[r2SCAN+SOC] C10H10At2N2Pd (space group C2/m) (remark: doubtful: it includes the strain energy of another functional's geometry): formation energy = -0.07 eV per atom
[vdW-DF2] IrGe (space group F-43m, no. 216): formation energy = -0.04 eV per atom; vs observed: IrGe (Pnma): formation enthalpy = -66.2 kJ/mol (by direct synthesis calorimetry)
[GGA-PBEsol] Ga6Al2Hf (space group P6/mmm, no. 191): formation energy = -0.06 eV per atom
[AM05] PbSiAs2 (space group I-42d, no. 122): formation energy = 0.04 eV per atom